First-principles data

compound  symmetry  system  functional  result  experiment
Ga2PAs  P3m1  P = 4.5 GPa  HSE06@PBE  theoretical band gap 1.78 eV  Ga2PAs (alloy, F-43m) at ambient pressure: band gap 2.0 eV (300 K)
tantalum niobium vanadium oxide (TaNb3V4O20)  Pm  -  r²SCAN  max. atomic spin moment ms 0.000 μB  -
TiNbRuCo intermetallic  P4mm  -  PET-OMat-S (machine-learned potential)  E_form -0.34 eV per atom  -
yttrium gallium nitride (YGa4N5)  C2/m  -  GGA-PBEsol  CBM effective mass 0.15 m_e  -